Calculated properties

PdNiGe2 (space group #11), 6 GPa / BEEF-vdW / volume: 14.8 Å³/atom
zinc-blende cadmium(II) selenide / Stillinger-Weber (force field) / volume: 27.7 Å³/atom; vs observed: CdSe (P63mc): volume = 28.05 Å³/atom (diffraction)
SrFeAlSe4 (space group #125), 1 GPa / PBEsol / volume: 24.8 Å³/atom
tetragonal AGS, +1.6% (110) biaxial strain / PET-OMat-S (machine-learned potential) / volume: 22.5 Å³/atom; vs observed: unstrained AgGaS2 (I-42d): volume = 21.30 Å³/atom (diffraction)
Hg2Cd6S7Se (space group #156), +1% (11-20) biaxial strain / r2SCAN / volume: 26.3 Å³/atom
chromium dinitride (space group #187) / PBEsol / volume: 7.7 Å³/atom
KHfTe2 (space group #160) / r2SCAN / volume: 31.2 Å³/atom
B2 VRu (space group #221), -1.2% uniaxial strain parallel to [111] / CHGNet 0.3.0 (machine-learned potential) / volume: 13.7 Å³/atom; vs observed: unstrained VRu (Pm-3m): volume = 13.50 Å³/atom (diffraction)
mercury(I) fluoride (space group #139) / r²SCAN+rVV10 / volume: 17.9 Å³/atom; vs observed: volume = 18.25 Å³/atom (diffraction)
CrHfCN (space group #74) / MACE-MPA-0 (machine-learned potential) / volume: 10.3 Å³/atom
CoNi4Cu3 (space group P2/m), +2% biaxial strain in the (001) plane / HISS (remark: doubtful: the cells may be in different spin or electronic states, so their differences needn't come from the stated change) / volume: 12.3 Å³/atom
neptunium(IV) bromide (space group #141), +1.5% (100) biaxial strain / r2SCAN / volume: 32.6 Å³/atom
tantalum metal (space group #227) / r2SCAN / volume: 18.6 Å³/atom; vs observed: Ta (P-421m): volume = 18.44 Å³/atom (295 K, diffraction)
magnesium orthogermanate (space group #122), -1.5% (001) biaxial strain / rigid-ion Morse (force field) / volume: 12.2 Å³/atom; vs observed: unstrained Mg2GeO4 (Fd-3m): volume = 10.01 Å³/atom (diffraction)
Ga2TeSe (space group #46), +1.5% (001) biaxial strain / HSE06 / volume: 26.4 Å³/atom
Fe6C3N2 (space group #166), 6 GPa / HSE06 / volume: 8.6 Å³/atom
GeSi12C (space group #160), +1.5% (0001) biaxial strain / r2SCAN / volume: 19.4 Å³/atom
NiS2 (space group P63mc) / r²SCAN+D3(BJ) / volume: 16.1 Å³/atom; vs observed: NiS2 (Pa-3): volume = 15.32 Å³/atom (295 K, diffraction)
V5In (space group Cmmm) / r²SCAN+SOC / volume: 14.5 Å³/atom
RbMg2Zn2As3 (space group #115) / PET-OMat-S (machine-learned potential) / volume: 24.8 Å³/atom
LuKO2 (space group #166) / PBEsol / volume: 17.6 Å³/atom
Be3Zn3S4Te2 (space group #156), -1.5% (0001) biaxial strain / PBEsol / volume: 18.9 Å³/atom
wurtzite-stannite CZGS, -0.8% uniaxial strain parallel to [010] / MACE-MPA-0+D3(BJ) (machine-learned potential) / volume: 18.3 Å³/atom
InB2NSb2 (space group #8) / PBEsol / volume: 18.0 Å³/atom
stannite copper cadmium germanium selenide (space group #121) / SOGGA / volume: 22.4 Å³/atom
VRuCo2 (space group #123) / TM / volume: 11.6 Å³/atom
ZGP (space group #39) / SevenNet-l3i5 (machine-learned potential) / volume: 20.6 Å³/atom; vs observed: ZnGeP2 (I-42d): volume = 20.05 Å³/atom (diffraction)
K2CuAuCl6 (space group #139), +0.5% (001) biaxial strain / SevenNet-0 (machine-learned potential) / volume: 27.2 Å³/atom
Y2S2Se (space group #12) / PBEsol / volume: 26.1 Å³/atom
TeAsBr (space group #156) / PET-OMat-S+D3(BJ) (machine-learned potential) / volume: 28.4 Å³/atom
Y6AsBi3Sb2 (space group #5), +1.5% uniaxial strain parallel to [100] / r2SCAN / volume: 30.0 Å³/atom
CoNiB (space group Aem2), -1.5% biaxial strain in the (100) plane / PET-OMat-S (machine-learned potential) / volume: 8.5 Å³/atom